First-principles data

Formula	Symmetry	System	Functional	Remark	Result	lab value
hexagonal Mo1 S4 V1	P-6m2	-	rev-vdW-DF2	-	formation energy from the elements -1.04 eV/atom	-
rock-salt ScP	Fm-3m	-	MACE-MPA-0 (machine-learned potential)	-	atomic volume 18.7 A^3/atom	volume = 18.74 Å³/atom (diffraction)
tetragonal Br6 Cs2 Pb1 Sn1	P4/mmm	+3.6% [100] uniaxial strain, lateral dimensions fixed	PBE	-	strain-induced change in total energy 6.181 meV atom⁻¹; uniaxial normal stress (compression negative) 1.254 GPa	-
cubic Ga1 S1	Fm-3m	-	r2SCAN+D4	-	incompressibility 83 GPa	Ga1 S1 (P63/mmc): bulk modulus = 37 GPa
NbSi6C5Ge2	R3m	-	GFN1-xTB (tight binding)	-	atomic volume 14.9 A^3/atom	-
orthorhombic Pt1 W1	Pmma	-2% (100) biaxial strain	PBE	-	atomic volume 15.1 A^3/atom	-
rhombohedral Bi1 Na1 O6 Zr2	R3	+2% (10-10) biaxial strain	MACE-MPA-0+D3(BJ) (machine-learned potential)	-	strain-induced change in total energy 6.779 meV atom⁻¹; mean in-plane stress σ∥ (positive = tensile) 3.823 GPa	-
trigonal S4 Sn1 V1	P3m1	-0.5% (0001) biaxial strain	LDA	-	theoretical bandgap 0.00 eV	-
Zr2WMo3N6	P3m1	+2% biaxial strain in the (11-20) plane, other dimensions held	PBEsol	-	density of electronic states g(E) within roughly 0.4 eV on either side of the Fermi level 0.390 states/eV per atom; strain-induced change in total energy 20.40 meV atom⁻¹; mean in-plane stress σ∥ (positive = tensile) 15.22 GPa	-
rock-salt ScN	Fm-3m	+2% uniaxial strain along [001]	AM05	-	theoretical bandgap 0.00 eV	unstrained ScN (Fm-3m): band gap = 0.9 eV
Fe1 Ga2 S4	-	two-dimensional (2D) nanosheet, biaxial in-plane strain ε = +1.5%	PBE	-	density of electronic states g(E) within roughly 0.2 eV on either side of the Fermi level 0.464 states/eV per atom; spin polarization near the Fermi level -75.37 %; largest atomic spin magnetic moment 3.396 μB	-
monoclinic Ge3 Mo2 Si5 W2	Pm	ε_[010] = +1%, uniaxial	MACE-MPA-0 (machine-learned potential)	-	strain-induced change in total energy 2.009 meV atom⁻¹; uniaxial normal stress (compression negative) 4.518 GPa	-
trigonal Bi2 Se5 Sr2	P-3m1	-	PET-OMat-S (machine-learned potential)	doubtful: it includes the strain energy of another functional's geometry	formation energy from the elements -1.09 eV/atom	-
monoclinic Mg2 N4 Si1 Sn1	C2	-	revTPSS	-	electron effective mass 0.23 m_0	-
trigonal Ga2 In1 N6 Sc3	P3m1	-	r2SCAN	-	electron effective mass 0.51 m_0	-
trigonal Bi1 Mn2 Sb1 Sr1	P3m1	-	optB88-vdW	doubtful	density of electronic states g(E) within roughly 0.2 eV on either side of the Fermi level 0.284 states/eV per atom	-
orthorhombic Al1 As1 P1 Tl1	Pmm2	in the unit cell of InAlPAs	PBEsol	-	⟨dNN⟩ 2.439 angstrom; average Tl-site bond length (4 nearest neighbors) 2.596 angstrom	-
Ni3SeO6	R3	-0.5% biaxial strain in the (10-10) plane	PBEsol	not the ground state	total magnetic moment per atom 0.60 μB per atom	-
wurtzite AlN	P63mc	-	PBEsol	-	atomic volume 10.5 A^3/atom	volume = 10.43 Å³/atom (diffraction)
monoclinic As1 H2 I1 Na2	Pm	-	MACE-MPA-0 (machine-learned potential)	doubtful: it relaxed to a cell whose proportions differ from the given one's by over 8%	atomic volume 22.8 A^3/atom	-
monoclinic As1 Ca1 O6 V1	Cm	+1% (001) biaxial strain	HSE06	-	theoretical bandgap 3.87 eV	-
monoclinic In1 N8 Sc6 Y1	C2/m	-	PBEsol	-	theoretical bandgap 0.30 eV	-
monoclinic Mg1 O6 Sn5	Cm	at a pressure of 9 GPa	r2SCAN+D3(BJ)	-	atomic volume 14.6 A^3/atom	-
tetragonal C2 Hf1 Ta1	P4/mmm	-	r2SCAN	-	C13 123.8 GPa; C33 659.0 GPa; C44 203.6 GPa; Poisson's ratio from the Hill-averaged bulk and shear moduli 0.200; longitudinal acoustic velocity (polycrystalline average) 6.609 km s⁻¹; polycrystalline transverse sound velocity 4.048 km s⁻¹	-